Computed values

Compound; Space group; Case; Theory; Remark; Calculated energy band gap [eV]; expt.
NiV2F12; P-1; sheet, 2 layers; rVV10; -; 1.07; -
pyrochlore-type Sc2Si2O7; -; -; hybrid DFT (HSE06); -; 5.67; -
Ti2Ge; P4/nmm; (001) surface, 14.2 Å film; hybrid DFT (HSE06); -; 0.00; -
GaZn2Sc3 (11-20); #164; 4.7 Å film; HSE12s; -; 0.00; -
rock-salt SnSe; Fm-3m; (001) surface, 14.9 Å film; hybrid DFT (HSE06); -; 0.20; bulk SnSe (orthorhombic Pnma layered): band gap = 0.83 eV (295 K, near-infrared absorption spectroscopy)
V5SeS3; #8; -; DFT (PBEsol); -; 0.00; -
CdZnSSe; Pmn21; -; hybrid DFT (HSE06); -; 2.21; Cd0.5Zn0.5S0.5Se0.5 (wurtzite, P63mc): band gap = 2.43 eV (film, 300 K, optical transmission)
MgTaN2; I41/amd; (101) surface, 11.5 Å film; hybrid DFT (HSE06); -; 0.00; -
Mg2Y3Au2AgIn; Amm2; (110) surface, 7.7 Å film; hybrid DFT (HSE06); -; 0.00; -
AgAu2Mg2 (100); #127; 11.2 Å film; DFT (r2SCAN); -; 0.00; -
Bi2Mg3; #167; -; DFT (r2SCAN); doubtful: the gap is so narrow that the bands may be crossed or inverted; 0.09; Bi2Mg3 (amorphous): optical gap = 0.42 eV (film, annealed at 200 K, 40.4 at.% Bi, optical absorption)
TaAgSeS2; #63; -; DFT (PBEsol); -; 0.00; -
Ti3Se (010); #63; 9.4 Å film; DFT-LDA; -; 0.00; -
half-Heusler HfPtPb; F-43m; (110) surface, 4.5 Å film; vdW-DF-C09; -; 0.00; -
NiMgSi; #129; -; DFT (PBEsol); -; 0.00; -
ordered K0.5Rb1.5Al2As2O; #1; -; mBJ; -; 2.71; -
ScO (11-20); #166; 4.9 Å film; WC; -; 0.00; -
ordered Zr4PtIn0.5Ga2.5; #139; -; hybrid DFT (HSE06); -; 0.00; -
RhZnYGe2; #119; -; AM05; -; 0.00; -
Al2Mn; #70; -; hybrid DFT (HSE06); -; 0.00; -
HgCu2GeS2Se2; #1; -; DFT (r2SCAN); doubtful: the gap is so narrow that the bands may be crossed or inverted; 0.06; -
TaRhCuGa; F-43m; (110) surface, 6.5 Å film; hybrid DFT (HSE06); -; 0.00; -
PtMg2Sr (11-20); #160; 11.5 Å film; r²SCAN+SOC; -; 0.00; -
Ca2Mg3Ir; P63/mmc; -; r²SCAN+D3(BJ); -; 0.00; -
IrRu4Mn; #6; -; PBEsol+DMFT; -; 0.00; -
Pt2Nb (110); #139; 7.2 Å film; HISS; -; 0.00; -
Rh4Cr; -; film with its surfaces parallel to the (110) planes, about 13 Å thick ({210} on the underlying cubic axes); DFT (r2SCAN); doubtful; 0.00; -
CuNpPO; #129; -; HISS; -; 0.00; -
Ba2SrMnSO5; I4mm; -; hybrid DFT (HSE06); -; 0.00; -
BiF2Cl; -; film with its surfaces parallel to the (001) planes, about 14 Å thick (on the ordered crystal's own axes); DFT (r2SCAN); -; 3.86; -
HgZn2O3; Fdd2; -; DFT (PBEsol); -; 0.00; -
Ga2Ti6As (10-10); #189; 6.0 Å film; AM05; -; 0.00; -